First-principles data

crystal	symmetry	theory	bulk modulus B<sub>0</sub> [GPa]	experiment
TaO	Pm-3m	PBEsol	284	-
monoclinic Nb<sub>2</sub>SnCoO<sub>8</sub>	C2/m	r2SCAN+U	179	-
rhombohedral PbTlO<sub>3</sub>	R-3	r²SCAN	113	-
rhombohedral MoZn<sub>3</sub>O<sub>6</sub>	R3	r²SCAN	97	-
Ag4ZnP12	P21/c	r²SCAN	67	-
rhombohedral Ta<sub>2</sub>H<sub>3</sub>	R-3c	r²SCAN	208	-
rhombohedral Sc<sub>2</sub>AsS	R-3m	r²SCAN	96	-
orthorhombic PdSr<sub>3</sub>O<sub>4</sub>	Pnma	r2SCAN+rVV10	98	-
rhombohedral Er<sub>4</sub>BaLi<sub>2</sub>Te<sub>6</sub>	R3m	r²SCAN	51	-
orthorhombic Co<sub>2</sub>NbSc<sub>2</sub>	Immm	r²SCAN	114	-
orthorhombic Ga<sub>2</sub>ZnIr<sub>2</sub>RuGe<sub>2</sub>	Pnn2	r²SCAN	177	-
orthorhombic V<sub>2</sub>Ti<sub>2</sub>BeMgO<sub>8</sub>	Cmc2<sub>1</sub>	r2SCAN+U	181	-
Lu2Ir5InB2	P4/mbm	r²SCAN	221	-
orthorhombic V<sub>4</sub>C<sub>2</sub>P	Cmcm	r²SCAN	252	-
cubic Zr<sub>3</sub>InSe<sub>4</sub>	Pm-3m	PBEsol	99	-
monoclinic Al<sub>2</sub>CoFeMnB<sub>2</sub>	P2/m	r²SCAN	176	-
monoclinic Mg<sub>2</sub>Zr<sub>2</sub>WO<sub>12</sub>B<sub>2</sub>	C2	r²SCAN	166	-
CsMnCrF7	C2	r2SCAN+U	44	-
tetragonal Ga<sub>6</sub>CdAs<sub>4</sub>Se<sub>4</sub>	P-42m	r2SCAN+rVV10	54	-
triclinic PtCuF<sub>6</sub>	P-1	r2SCAN+U	47	-
tetragonal Cu<sub>2</sub>NiTi	I4/mmm	r²SCAN	176	-
cubic In<sub>3</sub>Br<sub>4</sub>	Pm-3m	r2SCAN+rVV10	27	-
Li4ZnP2	P63mc	r2SCAN+rVV10	51	-
rhombohedral GeSe	R-3m	r2SCAN+D4	30	GeSe (Pnma): bulk modulus = 37.9 GPa
SnSb2	P-3m1	r2SCAN+rVV10	61	-
trigonal Sn<sub>3</sub>PtSe<sub>4</sub>S<sub>4</sub>	P-3m1	r2SCAN+rVV10	38	-
tetragonal GaNiCs<sub>2</sub>O<sub>4</sub>	I-4	r2SCAN+U	71	-
MgSnAsP	I212121	r²SCAN	58	-
trigonal ordered K<sub>0.5</sub>Na<sub>0.5</sub>SnSb	P3m1	r2SCAN+rVV10	26	-
tetragonal AuPd<sub>4</sub>O<sub>5</sub>	P4<sub>2</sub>/m	r²SCAN	171	-
15R-ZnS	-	r²SCAN	78	ZnS (4-coordinated): bulk modulus = 75 GPa
monoclinic Ni<sub>5</sub>CuS<sub>4</sub>	C2	PBEsol	138	-